DFT results

We ran HSE06 on BaGa2O4 (P6322) and found that its calculated minimum vertical gap between the valence and conduction bands is 4.81 eV. We ran HSE06 on KBiF4 (P4/mmm) and found that its calculated minimum vertical gap between the valence and conduction bands is 6.60 eV. When Pb2SeCl2 (No. 164) is calculated with HSE06, the calculated minimum vertical gap between the valence and conduction bands is 2.25 eV. We ran HSE06 on CaHfS3 (Pnma) and found that its calculated minimum vertical gap between the valence and conduction bands is 2.32 eV. When NaRa3SbO6 (Cmcm) is calculated with r2SCAN, the calculated minimum vertical gap between the valence and conduction bands is 1.64 eV. When BN (boron nitride) (No. 194) is calculated with HSE06, the calculated minimum vertical gap between the valence and conduction bands is 5.42 eV. As measured, BN (hexagonal (layered), P63/mmc) has a smallest direct gap of 6.42 eV (film, 300 K, photocurrent excitation spectroscopy). We ran r2SCAN on HgSeSO7 (No. 4) and found that its calculated minimum vertical gap between the valence and conduction bands is 2.81 eV. When AlTl2F5 (No. 123) is calculated with HSE06, the calculated minimum vertical gap between the valence and conduction bands is 5.08 eV. We ran PBEsol on VNa2KO4 (No. 121) and found that its calculated minimum vertical gap between the valence and conduction bands is 3.90 eV. We ran HSE06 on LiAlC2O6 (No. 148) and found that its calculated minimum vertical gap between the valence and conduction bands is 7.46 eV and its ρ_calc is 2.92 g/cm3. We ran HSE06 on BiNa3S4 (No. 194) and found that its calculated minimum vertical gap between the valence and conduction bands is 1.13 eV. We ran r²SCAN+rVV10 on TlSbF8 (No. 4) and found that its calculated minimum vertical gap between the valence and conduction bands is 2.69 eV.